| crystal | space group | case | theory | remark | result | observed |
|---|---|---|---|---|---|---|
| Po3TeCl4 | Cm | - | optPBE-vdW | - | enthalpy of formation -0.54 eV atom⁻¹ | - |
| Mn | R-3m, #166 | -1% (0001) biaxial strain | MEAM (force field) | without LO-TO splitting | ω_max(Γ) 212 cm⁻¹ | - |
| W2SeS2Te | P1, #1 | - | HISS | doubtful: it includes the strain energy of another functional's geometry | mixing enthalpy with respect to Cm W2S3Te and Cm W2Se3Te 4.814 meV/atom | - |
| α-ZnP2 | P43212, #96 | uniaxially strained by -0.75% along [001] | PBEsol | - | static dielectric constant 11.1 | unstrained ZnP2 (P21/c): static permittivity = 10.1 (along b) |
| SnZn3Se3Te | P3m1, #156 | - | HISS | - | atomic volume 26.9 Å^3/atom | - |
| RbK3S2 | P-4m2, #115 | - | MACE-MPA-0 (machine-learned potential) | - | G_Hill 9.02 GPa; polycrystalline Young's modulus (Hill) 22.88 GPa; elastic constant C11 27.96 GPa; elastic constant C12 13.34 GPa; elastic constant C13 7.95 GPa; elastic constant C33 33.53 GPa | - |
| In2AlBAs4 | Amm2, #38 | +2.25% (001) biaxial strain | r²SCAN | - | E_strain 7.494 meV/atom; mean in-plane stress σ∥ (positive = tensile) 2.254 GPa | - |
| AgAlSiS4 | I-4 | +1% biaxial strain in the (001) plane | PBEsol | - | lowest optical-branch frequency at the BZ center (negative for an imaginary mode) 64.07 cm⁻¹; mean electronic dielectric constant ε∞ 5.698; long-wavelength refractive index n∞ averaged over polarisation directions 2.387; linear birefringence (e-ray index minus o-ray index) -0.017 | - |